r2SCANh gives W4Te11SeO48 (space group P-1) a computed Eg^SOC of 3.12 eV, a density ρ of 6.73 g/cm^3 and an energy relative to the most stable decomposition products of 42 meV/atom.
r2SCAN predicts that antiperovskite La3InO (space group Pm-3m) has a shear modulus of 40 GPa and a Young's modulus of elasticity of 100 GPa.
r2SCAN+rVV10 predicts that wurtzite lithium bromide has an average volume per atom of 24.5 Å3/atom. Experiment gives LiBr (Fm-3m) a volume of 20.81 Å³/atom (diffraction).
the study of adsorption in HSE06 (starting from r2SCAN's structures) predicts that Ni5CuGe2 (1 0 1) (space group I4/mmm) (slab: large) (remark: on one of two sides that nearly tie) has an Ead of H using HSE06 of -0.93 eV, a HSE06 adsorption energy of CH3 of 0.31 eV and a HSE06 adsorption energy of H relative to that of CH3 of -1.24 eV.